Calculated properties

Calculations on CsCm(SeO4)2 (#147) with HSE06 yield a calculated least direct gap of 5.62 eV and a calculated band gap with spin-orbit coupling of 5.04 eV. With HSE06, we obtain for BiNi2ScO6 (#146) a calculated least direct gap of 2.52 eV and a calculated band gap with spin-orbit coupling of 2.42 eV. Calculations on Fe2VSe4 (C2/m) with HSE06 yield a calculated least direct gap of 0.25 eV. With HSE06, we obtain for Na5CaH7 (#63) a calculated least direct gap of 4.37 eV and a calculated band gap with spin-orbit coupling of 4.19 eV. With HSE06, we obtain for Ba4CuIr2O9 (#1) a calculated least direct gap of 1.51 eV and a calculated band gap with spin-orbit coupling of 1.60 eV. With HSE06, we obtain for C22H26N4O2S2 (P-1) a calculated least direct gap of 3.65 eV and a calculated band gap with spin-orbit coupling of 3.65 eV. Calculations on NaAsS2 (#14) with HSE06 yield a calculated least direct gap of 2.02 eV and a calculated band gap with spin-orbit coupling of 2.02 eV. When it is measured, the band gap is 2.23 eV. Calculations on C12H13N3O2S (#2) with HSE06 yield a calculated least direct gap of 4.03 eV and a calculated band gap with spin-orbit coupling of 3.76 eV.